[GGA-PBE] zinc-blende GaP (space group F-43m): ρ_calc = 4.012 g/cm^3, average nearest-neighbour interatomic distance = 2.383 Å, lattice constant a = 5.504 Å, ⟨dNN⟩ (P site, 4-fold coordination) = 2.383 Å; vs experiment: density 4.1 g/cm³ (cubic, 293 K), a = 5.45 Å (300 K)
[PBE+D3(BJ)] 3R-niobium(IV) sulfide: mean density of states in a window of roughly ±0.2 eV centred on EF = 0.859 states/eV per atom, average Fermi velocity = 2.483 10⁵ m/s, direction-averaged Drude plasma frequency = 3.140 eV, in-plane Drude plasma frequency = 3.628 eV, direction-averaged resistivity scaling figure of merit (ρ0λ) = 14.76 10⁻¹⁶ Ω m², basal-plane resistivity scaling figure of merit (ρ0λ) = 10.52 10⁻¹⁶ Ω m²
[GGA-PBEsol] Sr2ZnN2 (space group I4/mmm), +2% biaxial strain in the (001) plane: V/N = 19 Å^3/atom; vs experiment: unstrained Sr2ZnN2 (I4/mmm): volume 19.24 Å³/atom (diffraction)
[GGA-PBEsol] Ir3Mn (space group P6_3/mmc) (remark: not the ground state): V/N = 13 Å^3/atom
[GGA-PBEsol] CaHfKNbO6 (space group F-43m): effective mass of electrons = 0.49 m0
[GGA-PBEsol] Mn2HfTiO6 (space group R3): computed Eg = 0.8 eV
[GGA-PBE] Ag2NiPd (space group Pmmm), +1.6% biaxial strain parallel to (010): maximum first-shell bond length around silver = 2.949 Å, out-of-plane strain normal to (010) = -2.481 %
[SevenNet-l3i5 (machine-learned potential)] HfN3TiZr (space group I4mm), +0.75% biaxial strain parallel to (100): strain-induced change in total energy = 1.620 meV per atom, mean biaxial stress (tension positive) = 3.054 GPa
[CHGNet 0.3.0 (machine-learned potential)] S3SeZn4 (space group P3m1), at a pressure of 3 GPa (remark: without LO-TO splitting): highest optical phonon frequency at Γ = 299 1/cm
[GGA-PBEsol] WMoS4, sheet, +2% biaxial strain in its plane: strain-induced change in total energy = 12.09 meV per atom, average in-plane stress (tensile positive) = 3.346 N/m
[MACE-MPA-0 (machine-learned potential)] GeNi2Si (space group Pmc2_1), -2.25% [010] uniaxial strain: V/N = 13 Å^3/atom
[GFN1-xTB (tight binding)] Al3AsP2 (space group Pmm2), shear strain of +1.2% between the [001] and [100] directions: lowest optical phonon frequency at Γ (imaginary shown as negative) = 63.22 1/cm
[PET-OMAD-S (machine-learned potential)] RuNiSi4 (space group R-3m), at 2.5 GPa: V/N = 14 Å^3/atom
[r²SCAN] NbO4V (space group Cmmm), at a pressure of 4 GPa: magnetization M = 0.3 μB per atom
[LAK] GePt2Si (space group Pmc2_1), -0.75% [010] uniaxial strain: mean density of states in a window of roughly ±0.4 eV centred on EF = 0.221 states/eV per atom
[GGA-PBE] La3O7Ta (space group Cmmm), +1% biaxial strain parallel to (001) (remark: doubtful): orientationally averaged effective hole mass (harmonic average) = 1.496 m0
[GGA-PBEsol] FeCo2 (space group P-6m2), at 4 GPa (remark: doubtful): V/N = 10 Å^3/atom
[GGA-PBEsol] zinc-blende GeSi: computed Eg = 0.5 eV; vs experiment: Si0.5Ge0.5 (alloy, amorphous): optical gap 1.45 eV (film, hydrogenated a-Si,Ge:H, about 50 at.% Ge, glow discharge, Tauc plot)
[GGA-PBEsol] Al3GaO6 (space group R3), shear strain of +1.8% between the [11-20] and [0001] directions: average nearest-neighbour interatomic distance = 1.870 Å, distance from gallium to the closest atom in its first coordination shell = 1.903 Å, maximum first-shell bond length around gallium = 2.110 Å
[GGA-PBEsol] LaLuO3 (lanthanum lutetium oxide) (space group P-3m1): bulk modulus K = 139 GPa
[GGA-PBE] Mg3Se2Te (space group P6_3mc): orientationally averaged effective hole mass (harmonic average) = 0.512 m0
[GGA-PBEsol] Mg2O3Zn (space group C2/m): energy relative to the C2/m ordering with 50% unlike pairs = 4.611 meV per atom
[HSE] Ba2O6TiZr (space group Fm-3m), at a pressure of 10 GPa: computed smallest valence-to-conduction band gap at the same k-point = 3.979 eV
[rVV10] Ge2SSe (space group Pmn21): lowest optical phonon frequency at Γ (imaginary shown as negative) = 30.36 1/cm
[GGA-PBE] Cu2ZnSnO4 (space group P-3m1): lattice constant a = 3.312 Å, c = 11.55 Å, ρ_calc = 5.675 g/cm^3, average nearest-neighbour interatomic distance = 1.911 Å
[SevenNet-0 (machine-learned potential)] Ge4PbSi7 (space group Cm): lowest optical phonon frequency at Γ (imaginary shown as negative) = 38.77 1/cm
[MEAM (force field)] CoMnNi2 (space group Pmmm), -1% [001] uniaxial strain: strain-induced change in total energy = 0.717 meV per atom, σ_uniaxial (tensile > 0) = -2.064 GPa
[GGA-PBEsol] Au4OS (space group P-43m) (remark: without LO-TO splitting): highest optical phonon frequency at Γ = 542 1/cm
[HSE06@PBE] GaInS2 (space group P6_3mc): computed Eg = 1.8 eV
[GGA-PBEsol] cubic columbium carbide, at a pressure of 4.5 GPa: lattice constant a = 4.423 Å, ρ_calc = 8.054 g/cm^3, average nearest-neighbour interatomic distance = 2.211 Å, distance from carbon to the closest atom in its first coordination shell = 2.211 Å, maximum first-shell bond length around carbon = 2.211 Å, ΔV/V0 = -1.347 %; vs experiment: NbC (B1 (NaCl), Fm-3m) at ambient pressure: density 7.79 g/cm³; NbC (face centered cubic, Fm-3m) at ambient pressure: a = 4.47 Å
[GGA-PBE] Nb6PtPd (space group P4/mmm), +0.5% biaxial strain in the (110) plane: lattice constant a = 4.493 Å, c = 6.887 Å, ρ_calc = 10.26 g/cm^3, average nearest-neighbour interatomic distance = 2.830 Å, distance from niobium to the closest atom in its first coordination shell = 2.830 Å, maximum first-shell bond length around niobium = 3.446 Å
[PBEsol+U] GdHgMgPt (space group F-43m), at a pressure of 4.5 GPa: mean density of states in a window of roughly ±0.2 eV centred on EF = 0.556 states/eV per atom, DOS spin polarization near EF = 0.49 %, max. atomic spin moment ms = 6.926 μ_B